Computed values

- HfMoPt8 [P-1]: DFT (PBEsol) formation energy -0.5 eV per atom
- cesium iodide [Fm-3m, #225]: GW (G0W0 from PBE) calculated band gap 6.0 eV; vs measured: CsI (Pm-3m): band gap = 6.14 eV (at 9 K, by three-photon spectroscopy, on a single crystal)
- CaF2-type cobalt disilicide: DFT (PBE) (remark: without LO-TO splitting) highest-frequency Γ mode without LO–TO splitting 332 1/cm
- gamma-Si3N4 [Fd-3m]: DFT (PBEsol) theoretical density 4.009 g/cc, mean NN distance 1.807 Å, cell length a 7.746 Å, average Si-site bond length (first coordination sphere) 1.855 Å; vs measured: density = 4 g/cm³ (cubic spinel, X-ray density, X-ray diffraction), a = 7.738 Å (cubic spinel (gamma), powder, quoted from earlier experiment)
- ferroselite (iron diselenide): HSE06 hybrid DFT (remark: doubtful: the k-points may have missed a band edge, or a crossing of bands) calculated band gap 1.6 eV; vs measured: band gap = 0.9 eV
- Y<sub>2</sub>Sc<sub>3</sub>AlN<sub>6</sub> [P3m1, #156]: SevenNet-l3i5 (machine-learned potential) (remark: without LO-TO splitting) highest-frequency Γ mode without LO–TO splitting 683 1/cm
- H<sub>4</sub>NF [P6<sub>3</sub>mc, #186], (0001) in-plane biaxial strain of -1%: DFT-LDA (remark: doubtful) direction-averaged hole mass m<sub>h</sub> (harmonic mean) 5.438 m0
- CoPt<sub>3</sub>GeSi<sub>3</sub> [Pm, #6]: DFT-LDA mean density of states in a window of roughly ±0.2 eV centred on E<sub>F</sub> 0.306 states/eV per atom
- FeCo<sub>2</sub>Si [Fm-3m, #225], (001) in-plane biaxial strain of -0.5%: PW91 (remark: doubtful) mean density of states in a window of roughly ±0.2 eV centred on E<sub>F</sub> 0.988 states/eV per atom, spin polarisation near the Fermi level -61.03 %
- ordered Mg<sub>0.5</sub>Hg<sub>0.5</sub>I<sub>2</sub> [P-4m2, #115]: PBE+D3 isotropic shear modulus μ (Hill approximation) 4.94 GPa, E<sub>VRH</sub> 13.25 GPa, elastic constant C<sub>11</sub> 32.39 GPa, elastic constant C<sub>12</sub> 3.07 GPa, elastic constant C<sub>13</sub> 10.04 GPa
- NbV [Cmmm, #65]: DFT (PBE) cell length a 3.210 Å, unit-cell parameter b 4.639 Å, cell parameter along the c axis 4.270 Å, theoretical density 7.514 g/cc, mean NN distance 2.671 Å, minimum distance from V to its nearest neighbors 2.671 Å
- Ge<sub>3</sub>CO<sub>8</sub> [C2, #5]: DFT (PBEsol) average distance from the Ge site to its 4 nearest neighbors 1.765 Å